Computed values

We ran DFT-PBEsol on a thin film exposing the (001) face of YMnGe (≈14-Å-thick layer with the outermost Y substituted by Ga, indices in the ordered crystal's lattice basis) and found that its computed band gap is 0.0 eV.
Measurements on PtAl (P213) find a band gap of 0 eV (a metal, no gap). When B2 PtAl (No. 221) is calculated with rVV10, the computed band gap is 0.0 eV.
We ran hybrid DFT (HSE06) on Ni₅Ga₂Si (No. 139) and found that its computed band gap is 0.0 eV.
We ran DFT-PBEsol on the (101̄0) surface of CoAl₅ (No. 164) (film thickness 4.9 Å) and found that its computed band gap is 0.0 eV.
We ran hybrid DFT (HSE06) on Ta₄SnC₂As (No. 187) and found that its computed band gap is 0.0 eV.
When the (010) surface of MgY3Ir3Zn2 (Amm2) (12.2 Å film) is calculated with HSE12s, the computed band gap is 0.0 eV.
When the (100) surface of Au₉Sn (No. 12) (film thickness 14.0 Å) is calculated with DFT (LDA), the computed band gap is 0.0 eV.
When the (100) surface of Na₂PtS₂ (No. 36) (film thickness 5.3 Å) is calculated with DFT-PBEsol, the computed band gap is 0.0 eV.
We ran HISS on CsHfTe2 (R3m) and found that its computed band gap is 0.0 eV.
When the (100) surface of BaCu₂P₂ (No. 139) (film thickness 7.9 Å) is calculated with vdW-DF2, the computed band gap is 0.0 eV.
We ran hybrid DFT (HSE06) on the (100) surface of MnAuZn₂ (No. 119) (film thickness 4.0 Å) and found that its computed band gap is 0.0 eV.
When the (112̄0) surface of LuAgSn (No. 186) (film thickness 9.2 Å) is calculated with SOGGA, the computed band gap is 0.0 eV.
We ran HSEsol on the (001) surface of Ag4Si (P-421c) (8.6 Å film) and found that its computed band gap is 0.0 eV.
When TaNiAl₆ (No. 5) is calculated with hybrid DFT (HSE06), the computed band gap is 0.0 eV.
We ran HSE12 on the (001) surface of Ge₅Si (No. 4) (11.8 Å slab, dangling bonds saturated with H) and found that its computed band gap is 1.8 eV.
When Al₅InSb₆ (No. 157) is calculated with DFT (r2SCAN), the computed band gap is 1.2 eV.
We ran DFT-PBEsol on the (112̄0) surface of ordered In₀.₅Ga₀.₅P₀.₂₅Sb₀.₇₅ (No. 166) (film thickness 4.0 Å) and found that its computed band gap is 0.0 eV.
We ran hybrid DFT (HSE06) on the (100) surface of Ag2Al (P4/nmm) (7.1 Å film) and found that its computed band gap is 0.0 eV.
We ran r2SCAN+SOC on the (100) surface of TaPd (No. 129) (film thickness 6.6 Å) and found that its computed band gap is 0.0 eV.
Measurements on bulk TaPt (phase not stated) find a band gap of 0 eV (a metal, no gap). We ran DFT-PBEsol on the (100) surface of TaPt (No. 51) (film thickness 16.1 Å) and found that its computed band gap is 0.0 eV.
We ran DFT-PBEsol on La₆GeSe₅ (No. 12) and found that its computed band gap is 0.0 eV.
Experimentally, AgAlO2 (R-3m) has a band gap of 3.2 eV (3-layer polytype, powder, diffuse reflectance). We ran DFT-PBEsol on delafossite AgAlO2 (R-3m) and found that its computed band gap is 1.5 eV.
We ran HSEsol on a sheet of Ca2MnI6 (P-31m) (2 layers) and found that its computed band gap is 4.1 eV.
When Pb₃GeSe₄ (No. 6) is calculated with r2SCAN+rVV10, the computed band gap is 0.5 eV.
We ran hybrid DFT (HSE06) on the (101) surface of Sc5RhPd4 (P4/mmm) (12.8 Å film) and found that its computed band gap is 0.0 eV.
When a (001) film of CrP4 (about 11 Å thick) is calculated with DFT-PBEsol, the computed band gap is 0.0 eV.
When Zr₄TaN₄ (No. 87) is calculated with rev-vdW-DF2, the computed band gap is 0.0 eV.
When the (110) surface of TiTaMoAl (No. 99) (film thickness 4.6 Å) is calculated with r2SCAN+SOC, the computed band gap is 0.0 eV.
We ran hybrid DFT (HSE06) on ordered BaMg₀.₅Cd₀.₅ (No. 123) and found that its computed band gap is 0.0 eV.
We ran hybrid DFT (HSE06) on Au4Ag2CdSn2 (Cm) and found that its computed band gap is 0.0 eV.
When ordered HgSn₀.₅Ge₀.₅As₂ (No. 82) is calculated with AM05, the computed band gap is 0.0 eV.
We ran optPBE-vdW on the (010) surface of Ga2AlBAs4 (Cm) (5.7 Å film) (remark: doubtful: the gap is so narrow that the bands may be crossed or inverted) and found that its computed band gap is 0.1 eV.